Computed values

| Compound | Space group | Case | experiment | Method | Remark | Result |
|---|---|---|---|---|---|---|
| In3GaN4 | Pm | -2% biaxial strain in the (001) plane | - | r2SCAN | - | volume per atom 14 Å3/atom |
| Cs2HgCl4 | P21 | - | - | HSE06@PBE | - | calculated band-gap energy 4.4 eV |
| Si2N2O | Cmc21 | -1.2% biaxial strain in the (001) plane | unstrained Si2N2O (Cmc21): volume 11.70 Å³/atom (diffraction) | PBEsol | - | volume per atom 12 Å3/atom |
| huebnerite manganese tungstate | - | biaxial ε∥ = +1.5%, (100) plane | unstrained MnWO4 (P2/c): ordered moment 4.42 μB (for Mn) | PBEsol | - | orientationally averaged effective hole mass (harmonic average) 0.921 m_e; largest local magnetic moment (spin contribution) 4.242 μB; strain energy per atom 3.268 meV per atom; average in-plane stress (tensile positive) 3.256 GPa |
| SnSiGe2 | P63mc | +1.6% biaxial strain in the (0001) plane | - | MACE-MPA-0 (machine-learned potential) | - | volume per atom 26 Å3/atom |
| Ag6S2HCl | #5 | - | - | PBE+D4 | doubtful: it includes the strain energy of another functional's geometry | heat of formation -0.1 eV per atom |
| YbS | Fm-3m | on the lattice of YbSe | - | PBE | 4f levels left out | calculated minimum vertical band gap 3.081 eV |
| YCu | #221 | - | C11 113.4 GPa (300 K, experiment quoted from Morris et al. 2004), C12 48.4 GPa (300 K, experiment quoted from Morris et al. 2004), C44 32.3 GPa (300 K, experiment quoted from Morris et al. 2004), Poisson's ratio 0.3 (from measured elastic constants) | PET-OMat-S (machine-learned potential) | - | G_VRH 33.60 GPa; aggregate Young's modulus Y (VRH) 86.85 GPa; elastic tensor component C11 110.9 GPa; elastic tensor component C12 49.16 GPa; elastic tensor component C44 35.55 GPa; ν (Hill average) 0.292 |
| kappa-carbide Fe3AlC | - | - | a = 3.758 Å (CaTiO3 type) | PBEsol | - | lattice parameter along the a axis 3.713 angstrom; ρ 6.701 g/cm^3; mean nearest-neighbour (NN) spacing 2.010 angstrom; shortest bond length from C to its first coordination sphere 1.856 angstrom; maximum distance from C to its first-shell neighbors 1.856 angstrom |
| Ba2ZrTiO6 | P4/mmm | - | - | SevenNet-l3i5 (machine-learned potential) | - | volume per atom 14 Å3/atom |
| B2 CdAg | - | - | volume 18.46 Å³/atom (diffraction) | PBEsol | - | volume per atom 18 Å3/atom |
| SnSi2Ge3 | #44 | biaxial ε∥ = +1.2%, (001) plane | - | TASK | - | calculated minimum vertical band gap 1.224 eV |
| YInN2 | #123 | - | - | LAK | doubtful: the gap is so narrow that the bands may be crossed or inverted | calculated minimum vertical band gap 0.104 eV |
| Mn2SbNbO7 | Ima2 | - | - | PBE+U | - | heat of formation -2.3 eV per atom |
| Ti3Co2Ni2Si5 | #25 | - | - | PBEsol | doubtful: it includes the strain energy of another functional's geometry | heat of formation -0.6 eV per atom |
| V3Cr2C | P4132 | - | - | PBE | - | lattice parameter along the a axis 6.534 angstrom |
| B2 ZrRu | #221 | - | - | r2SCAN | - | DOS within ~0.2 eV of EF 0.253 states/eV per atom; mean Fermi speed 6.780 10⁵ m/s |
| HfTiS4 | - | freestanding sheet, biaxial strain ε∥ = +1% | - | HSE06 | - | EA 5.4 eV |
| platinum diselenide | - | freestanding sheet | - | HSE06 | - | EA 4.3 eV |
| Ta2Nb2MoRuN6 | P-6 | - | - | LDA | - | volume per atom 11 Å3/atom |
| indium | #141 | - | In (I4/mmm): volume 26.14 Å³/atom (diffraction) | MACE-MPA-0 (machine-learned potential) | - | volume per atom 28 Å3/atom |
| CdHgPCl | #25 | biaxial ε∥ = -1.2%, (010) plane | - | PBE+D3(BJ) | - | strain energy per atom 1.598 meV per atom; average in-plane stress (tensile positive) -0.786 GPa |
| Na2Cu2WO6 | C2/m | - | - | PET-OMat-S (machine-learned potential) | without LO-TO splitting | maximum zone-center phonon frequency (no LO-TO splitting) 748 cm^-1 |
| L12 VPd3 | - | - | - | AM05 | not the ground state; doubtful: it includes the strain energy of another functional's geometry | heat of formation -0.2 eV per atom |